AlSb (F-43m), +3% uniaxial strain along [001], other dimensions held; SevenNet-0 (machine-learned potential); strain-induced change in total energy: 5.656 meV/atom; uniaxial stress σ (positive in tension): 1.960 GPa
HgSnSTe (P4/mmm, no. 123), at 1.5 GPa; TPSS; D(E) averaged from about 0.2 eV below to about 0.2 eV above EF: 0.377 states/eV per atom; mean Fermi speed: 6.750 10⁵ m/s
TaNBr (Cmmm, no. 65), at 4 GPa; DFT (PBE); a-axis lattice constant: 6.721 Å; unit cell dimension b: 9.593 Å; unit-cell edge length c: 3.159 Å; density ρ: 8.963 g/cm^3; mean nearest-neighbour (NN) spacing: 2.231 Å; shortest bond length from Ta to its first coordination sphere: 2.011 Å
CuCo₅O₈ (F-43m, no. 216); DFT (PBE); max. atomic spin moment ms: 2.378 μ_B
Pb₂HfZrO₆ (P4/mmm, no. 123); DFT (r2SCAN) (remark: doubtful); hole effective mass mh* harmonically averaged over directions: 0.495 m_e
ordered Hf₀.₅Ti₀.₅N (P4/mmm, no. 123); DFT (r2SCAN); mean atomic volume: 11 Å^3/atom
W₄Mo₂Ir₃Ag₃ (Pm, no. 6); DFT (PBEsol); mean atomic volume: 15 Å^3/atom
WPCl (P-6m2, no. 187), at 2 GPa; LDA (VWN); D(E) averaged from about 0.2 eV below to about 0.2 eV above EF: 0.638 states/eV per atom
CoFe₂O₄ (cobalt ferrite) (Fd-3m, no. 227); DFT (PBEsol) (remark: doubtful); D(E) averaged from about 0.4 eV below to about 0.4 eV above EF: 1.044 states/eV per atom; spin polarisation in the vicinity of the Fermi level: -34.60 %
Fe₅Ni (Cmmm, no. 65); PET-OMat-S (machine-learned potential); lowest zone-center optical phonon frequency (negative if imaginary): 115.0 cm-1
ordered Ta₁.₅Nb₀.₅Se₅ (Pmm2, no. 25); DFT (r2SCAN); mean atomic volume: 26 Å^3/atom
Cu₂Zn₃O₅ (R3m, no. 160); DFT-LDA; calculated band gap Eg: 0.0 eV
InGaAlP3 (Cm), at 1 GPa; MACE-MPA-0 (machine-learned potential); mean atomic volume: 22 Å^3/atom
Mg₃SSe₂ (P3m1, no. 156), -1% uniaxial strain along [11-20]; DFT (PBE); a-axis lattice constant: 4.167 Å; unit-cell edge length c: 10.24 Å; density ρ: 2.857 g/cm^3; mean nearest-neighbour (NN) spacing: 2.523 Å; shortest bond length from Mg to its first coordination sphere: 2.464 Å; maximum first-shell bond length around magnesium: 2.592 Å
ScN (scandium nitride) (F-43m, no. 216), on the lattice of GaN; DFT (r2SCAN); me*: 0.82 m_e
Cs₂SnBrClI₄ (I4mm, no. 107), +1.5% biaxial strain in the (001) plane; DFT (r2SCAN); mean atomic volume: 43 Å^3/atom
GaAlBN₃ (P3m1, no. 156); DFT (PBE); me*: 0.41 m_e
rock-salt ZnTe (Fm-3m); AM05; D(E) averaged from about 0.2 eV below to about 0.2 eV above EF: 0.485 states/eV per atom; mean Fermi speed: 6.648 10⁵ m/s
CoRu₃Si₄ (Pm, no. 6), at 6 GPa; DFT-LDA; D(E) averaged from about 0.2 eV below to about 0.2 eV above EF: 0.645 states/eV per atom; spin polarisation in the vicinity of the Fermi level: 2.12 %; max. atomic spin moment ms: 0.186 μ_B
Ca₃Mg₃Gd₂ (R-3m, no. 166); DFT (PBEsol) (remark: doubtful); D(E) averaged from about 0.2 eV below to about 0.2 eV above EF: 1.571 states/eV per atom; spin polarisation in the vicinity of the Fermi level: -28.62 %
LaYGa₂O₆ (P4/mmm, no. 123); DFT (PBEsol); calculated band gap Eg: 3.0 eV
rock-salt GeSe (Fm-3m); hybrid DFT (HSE06); calculated minimum vertical band gap: 0.225 eV [observed: GeSe (Pnma): smallest direct gap = 1.15 eV (single crystal, room-temperature absorption)]
omeiite (OsAs2) (Pnnm), +1% biaxial strain in the (010) plane; DFT (PBE); mean atomic volume: 18 Å^3/atom [observed: unstrained OsAs2 (Pnnm): volume = 16.66 Å³/atom (298 K, diffraction)]
HfZrNbN₃ (P3m1, no. 156), +4.5% uniaxial strain along [0001], other dimensions held; DFT (r2SCAN); D(E) averaged from about 0.2 eV below to about 0.2 eV above EF: 0.343 states/eV per atom